First-principles data

At the PET-OMat-S+D3(BJ) (machine-learned potential) level, Rb2NiF6 (Fm-3m) (+1% biaxial strain in the (001) plane) shows an energy difference ΔE with respect to the unstrained lattice of 0.319 meV atom⁻¹ and a ⟨σ_∥⟩ (tension positive) of 0.309 GPa. According to DFT-PBE, Mg2SiGeO6 (R3, rhombohedral) (+0.5% (0001) biaxial strain) has a calculated band-gap energy of 4.87 eV. At the DFT-PBE level, antimony (Sb) (Pm-3m, cubic) shows an average volume per atom of 30.3 Å^3/atom. As measured, it has a volume of 31.55 Å³/atom (diffraction). According to PET-OMat-S+D3(BJ) (machine-learned potential), manganese sulfate (MnSO4) (Cmcm, orthorhombic) (+1.5% (100) biaxial strain) has an energy difference ΔE with respect to the unstrained lattice of 1.559 meV atom⁻¹ and a ⟨σ_∥⟩ (tension positive) of 1.362 GPa. At the AM05 level, zinc-blende lead telluride (F-43m, cubic) shows an average volume per atom of 47.6 Å^3/atom. Experimentally, PbTe (Fm-3m) has a volume of 33.36 Å³/atom (120 K, diffraction). At the DFT-PBE level, Nb8AsP7 (C2) shows a formation energy per atom of -0.99 eV/atom. According to DFT-PBEsol, PbCdS2 (P3m1, trigonal) (fixed PbCdSe2 cell) has an electron effective mass of 0.32 m_e. At the DFT-PBE level, CoPt2Si6 (I4/mmm, tetragonal) shows an average volume per atom of 15.1 Å^3/atom. At the DFT-HSE06 level, a two-dimensional structure of bismuth triiodide (BiI3) shows an ionization potential of 7.22 eV. At the DFT-PBEsol level, HfNbC2 (P4/mmm, tetragonal) shows an average volume per atom of 11.6 Å^3/atom. At the DFT-PBEsol level, In2Al2As3Bi (R3m, rhombohedral) shows a formation energy per atom of -0.15 eV/atom. According to DFT-PBE, ScAlP2 (P3m1, trigonal) (pressurized to 2 GPa) has a calculated band-gap energy of 1.63 eV. According to PET-OMat-S (machine-learned potential), Fe7Mn (Cmmm) has an average volume per atom of 11.3 Å^3/atom. At the DFT (LDA) level, Pb2TiTaO6 (P4/mmm, tetragonal) ([100] axis strained uniaxially by -1%) shows a N(E) within ~0.2 eV of E_F of 0.292 states/eV per atom. At the SCAN level, L12 Pd3Fe (Pm-3m) shows a magnetic moment of 1.11 μB/atom. Experiment gives Pd3Fe (Pm-3m) a saturation moment per atom of 1.06 μB (Cu3Au type, 300 K). According to PBE+U, TlCrMn2O6 (P21/c, monoclinic) has an a of 5.553 Å, a lattice constant b of 5.470 Å, a cell parameter along the c axis of 9.296 Å and an angle β between the conventional lattice vectors a and c of 118.5 °. At the SevenNet-l3i5 (machine-learned potential) level, CaPbTi2O6 (P4/mmm) shows a formation energy per atom of -2.69 eV/atom. According to Stillinger-Weber (force field), HgZnTe2 (P-4m2, tetragonal) ([110] axis strained uniaxially by -1.5%) has an average volume per atom of 30.8 Å^3/atom. At the SCAN level, ScMg (Pm-3m) (on the lattice of CeMg) shows a N(E) within ~0.2 eV of E_F of 1.217 states/eV per atom and a mean carrier speed at the Fermi energy of 3.607 10⁵ m/s. According to DFT-r2SCAN, cubic perovskite RbMnF3 (Pm-3m) (+1% uniaxial strain along [110]) has a magnetic moment of 0.00 μB/atom. At the DFT-PBE level, IrPd2NiGe2 (P-4m2, tetragonal) shows an average volume per atom of 14.9 Å^3/atom. According to revPBE, B1 sodium fluoride has a calculated minimum vertical band gap of 6.102 eV. Experimentally, it has a band gap of 11.5 eV (approximate value). According to MACE-MPA-0 (machine-learned potential), MoCoGe (P-62m) has a B_0 of 217 GPa. According to PET-OMat-S (machine-learned potential), Ti3Hf2Zr3Si8 (Pmm2, orthorhombic) has an average volume per atom of 16.9 Å^3/atom. According to HSE06@PBE, a two-dimensional structure of tin selenide (SnSe) (-1% in-plane biaxial strain) has an E_vac − E_CBM of 3.13 eV. At the rev-vdW-DF2 level, KNaCl2 (P-3m1, trigonal) (+1.5% (0001) biaxial strain) shows an average volume per atom of 26.9 Å^3/atom. At the CHGNet 0.3.0 (machine-learned potential) level, Al4NbRu5 (P4/m, tetragonal) (shear strain of +1.5% between the [110] and [001] directions) shows an energy difference ΔE with respect to the unstrained lattice of 0.439 meV atom⁻¹ and a shear stress of 0.659 GPa. At the DFT (LDA) level, yttrium iodide (YI3) (C2/m, monoclinic) shows an average volume per atom of 39.4 Å^3/atom. When YI3 (R-3) is measured, the volume is 42.23 Å³/atom (293 K, diffraction). At the PET-MAD-S 1.6+D3(BJ) (machine-learned potential) level, In3GaSe2S2 (P3m1, trigonal) (+4.5% (0001) biaxial strain) shows an energy difference ΔE with respect to the unstrained lattice of 29.28 meV atom⁻¹ and a ⟨σ_∥⟩ (tension positive) of 3.661 GPa. At the DFT-HSE06 level, Sb2SeTe2 (R3m, rhombohedral) shows a calculated band-gap energy of 0.32 eV. As measured, Sb2SeTe2 (alloy, R-3m) has a band gap of 0.38 eV (4.2 K, infrared transmission). According to DFT-r2SCAN, CaIn2 (P63/mmc) has an average volume per atom of 27.0 Å^3/atom. According to DFT (LDA), LiFeNbO4 (Imma) (+2.4% uniaxial strain along [100], other dimensions held) (remark: doubtful) has a N(E) within ~0.4 eV of E_F of 0.373 states/eV per atom and a spin polarization ratio near the Fermi energy of -80.11 %.